* SrCaSn (space group Pnma), (101)-oriented surface: r²SCAN+rVV10 surface energy σ 0.79 J/m²
* LiSc2O3 (space group Immm): r²SCAN+rVV10 theoretical density 3.94 g/cm3, energy above the convex hull of competing phases 29 meV atom⁻¹, cohesion energy 6.35 eV/atom, DOS at EF 0.25 per eV per atom
* BaPd5Sn3 (space group Cmcm): DFT (r2SCAN) bulk modulus B0 96 GPa
* KNbO3 (space group Amm2): hybrid DFT (HSE06) ΔHf -2.60 eV/atom [experimental value: formation enthalpy -1336 kJ/mol (orthorhombic perovskite, powder, 298 K, oxide melt solution calorimetry with thermochemical cycle)]